DFT results

Calculations on a (100) film of MnAlGe (about 10 Å thick, with Cr for the outermost Mn) with vdW-DF2 yield a work function Φ of 4.43 eV.
With DFT (PBE), we obtain for a (1 1 0)-oriented surface of tetragonal CoMnHf$_{2}$ (space group P4/mmm) (8.8 Å thick) (remark: doubtful) a work function Φ of 4.26 eV.
With DFT (PBEsol), we obtain for the (100) surface of Ti5C2N3 (space group C2/m) (6.7 Å film) a work function Φ of 3.30 eV.
Calculations on the (10-10) surface of HfSi (space group P63/mmc) (9.7 Å film) with WC yield a work function Φ of 4.52 eV.
With DFT (r2SCAN), we obtain for a (1 1 0)-oriented surface of cubic CaB$_{6}$ (space group Pm$\bar{3}$m) (8.8 Å thick) a work function Φ of 5.16 eV. In experiments on CaB6 (Pm-3m), the work function is 2.86 eV (thermionic emitter).
Calculations on a (0 0 1)-oriented surface of monoclinic MoTiSi$_{4}$ (space group P2/c) (8.9 Å thick) with DFT (PBEsol) yield a work function Φ of 4.81 eV.
Calculations on the (110) surface of quaternary Heusler VFeCoAl (space group F-43m) (6.0 Å film) with AM05 yield a work function Φ of 4.51 eV.
Calculations on the (001) surface of PdP2 (space group C2/c) (7.5 Å film) with DFT (PBEsol) yield a work function Φ of 4.97 eV.
Calculations on a (0 0 1)-oriented surface of tetragonal In$_{3}$Ru (space group P4$_{2}$/mnm) (10.9 Å thick) with DFT (PBE) yield a work function Φ of 4.18 eV.
Calculations on the (110) surface of VMnB8 (space group P2/m) (7.4 Å film) with DFT (PBE) (remark: doubtful) yield a work function Φ of 4.90 eV.
Calculations on a (1 1 0)-oriented surface of cubic Pt (space group Fm$\bar{3}$m) (5.6 Å thick) with DFT (PBE) yield a work function Φ of 5.46 eV. Measurements on it find a work function of 5.35 eV (fcc, (110) face).
Calculations on a (1 0 0)-oriented surface of tetragonal InNi$_{2}$La$_{2}$ (space group P4/mbm) (3.8 Å thick) with DFT (r2SCAN) (remark: doubtful) yield a work function Φ of 2.39 eV.
Calculations on a (0 1 0)-oriented surface of orthorhombic Mo$_{2}$WTaSi$_{8}$ (space group Cmm2) (7.9 Å thick) with revPBE yield a work function Φ of 4.25 eV.
Calculations on the (010) surface of Sc2In3AlN6 (space group C2/m) (4.8 Å film) with DFT (r2SCAN) (remark: doubtful) yield a work function Φ of 3.72 eV.
With DFT (PBE), we obtain for the (11-20) surface of HfMoN2 (space group P-6m2) (10.8 Å film) a work function Φ of 3.04 eV.
With DFT (PBE), we obtain for the (100) surface of LuOs2Si2 (space group I4/mmm) (8.2 Å film) a work function Φ of 4.48 eV.
With DFT (r2SCAN), we obtain for the (010) surface of HfVO4 (space group Cmmm) (9.9 Å film) a work function Φ of 5.14 eV.
With DFT (LDA), we obtain for a (10$\bar{1}$0)-oriented surface of α-NiS (11.8 Å thick) a work function Φ of 5.56 eV.
With DFT (PBE), we obtain for a (0 0 1)-oriented surface of body-centered cubic Mo (6.3 Å thick) a work function Φ of 3.84 eV. In the lab, it shows a work function of 4.53 eV (bcc, single crystal, (001) face).
Calculations on a (1 1 0)-oriented surface of orthorhombic CoFeB (space group Fmmm) (7.1 Å thick) with DFT (PBEsol) yield a work function Φ of 4.57 eV.
Calculations on a sheet of WMoTe2Se2 with optB88-vdW yield a work function Φ of 4.58 eV.
With DFT (PBEsol), we obtain for the (110) surface of AgSe (space group F-43m) (12.4 Å film) a work function Φ of 5.87 eV.
Calculations on a (10$\bar{1}$0)-oriented surface of trigonal Sc$_{2}$LuN$_{3}$ (space group P$\bar{3}$m1) (8.4 Å thick) with DFT (PBE) yield a work function Φ of 3.66 eV.
Calculations on a (0 0 1)-oriented surface of orthorhombic MoW$_{2}$Si$_{6}$ (space group C222) (19.9 Å thick) with WC yield a work function Φ of 4.34 eV.
With DFT (PBE), we obtain for a sheet of Sn2RhVTe6 a work function Φ of 4.80 eV.
With MS2, we obtain for a (1 0 0)-oriented surface of orthorhombic CoP (12.5 Å thick) a work function Φ of 5.11 eV.
Calculations on a (1 0 1)-oriented surface of tetragonal AlTh$_{2}$ (space group I4/mcm) (9.0 Å thick) with r²SCAN+SOC yield a work function Φ of 3.22 eV.
Calculations on a (1 0 0)-oriented surface of orthorhombic NiPtSi$_{2}$ (space group Pmn2$_{1}$) (10.6 Å thick) with WC yield a work function Φ of 4.83 eV.
With DFT (PBEsol), we obtain for a film with its surfaces parallel to the (0001) planes of IrMn$_{3}$ (~8 Å thick, outermost Mn replaced by Mg) a work function Φ of 4.22 eV.
Calculations on a Cd atom occupying an In lattice site (CdIn) in a sheet of InSe (1 of 16 replaced) with DFT (PBEsol) yield a work function Φ of 5.44 eV.
Calculations on a sheet of MoReS2Se2 (space group Cm) (1 layer) with rev-vdW-DF2 (remark: doubtful) yield a work function Φ of 4.86 eV.
With DFT (PBE), we obtain for a film with its surfaces parallel to the (100) planes of WGeSi (ca. 8 Å thick) a work function Φ of 4.82 eV.